r²SCAN predicts that EuCuP [P6_3/mmc, #194] has a pressure dependence ∂ν_i/∂P of the highest-frequency vibration of 7.2 cm-1/GPa, a mode Grüneisen parameter γ(ω_max) of 1.92, a min. Grüneisen γ (modes ≥ 50 cm-1) of 0.9 and a modulus of volume elasticity of 78 GPa. r²SCAN gives Y3Cu3Sb4 [I-43d, #220] a pressure dependence ∂ν_i/∂P of the highest-frequency vibration of 4.8 cm-1/GPa, a mode Grüneisen parameter γ(ω_max) of 1.91, a min. Grüneisen γ (modes ≥ 50 cm-1) of 1.2 and a modulus of volume elasticity of 82 GPa. r²SCAN gives Cu2FeGeSe4 [I-42m] a pressure dependence ∂ν_i/∂P of the highest-frequency vibration of 4.3 cm-1/GPa, a mode Grüneisen parameter γ(ω_max) of 1.13, a min. Grüneisen γ (modes ≥ 50 cm-1) of -1.3 and a modulus of volume elasticity of 68 GPa. r²SCAN gives ThRu2 [Fd-3m] a pressure dependence ∂ν_i/∂P of the highest-frequency vibration of 4.1 cm-1/GPa, a mode Grüneisen parameter γ(ω_max) of 3.01, a min. Grüneisen γ (modes ≥ 50 cm-1) of 1.3 and a modulus of volume elasticity of 177 GPa. r²SCAN gives Mg3MoO6 [R3, #146] a pressure dependence ∂ν_i/∂P of the highest-frequency vibration of 3.8 cm-1/GPa, a mode Grüneisen parameter γ(ω_max) of 0.72, a min. Grüneisen γ (modes ≥ 50 cm-1) of 0.72 and a modulus of volume elasticity of 150 GPa. r²SCAN gives gamma-Bi2MoO6 a pressure dependence ∂ν_i/∂P of the highest-frequency vibration of 2.6 cm-1/GPa, a mode Grüneisen parameter γ(ω_max) of 0.13 and a modulus of volume elasticity of 46 GPa. r²SCAN gives hexagonal lanthanum oxide [P-3m1, #164] a pressure dependence ∂ν_i/∂P of the highest-frequency vibration of 3.4 cm-1/GPa, a mode Grüneisen parameter γ(ω_max) of 0.89, a min. Grüneisen γ (modes ≥ 50 cm-1) of 0.62 and a modulus of volume elasticity of 116 GPa. As measured, it has a bulk modulus of 113 GPa (powder, high-pressure equation of state). r²SCAN gives Al4C2SeS [I-4] a pressure dependence ∂ν_i/∂P of the highest-frequency vibration of 8.5 cm-1/GPa, a mode Grüneisen parameter γ(ω_max) of 1.29, a min. Grüneisen γ (modes ≥ 50 cm-1) of -0.2 and a modulus of volume elasticity of 115 GPa.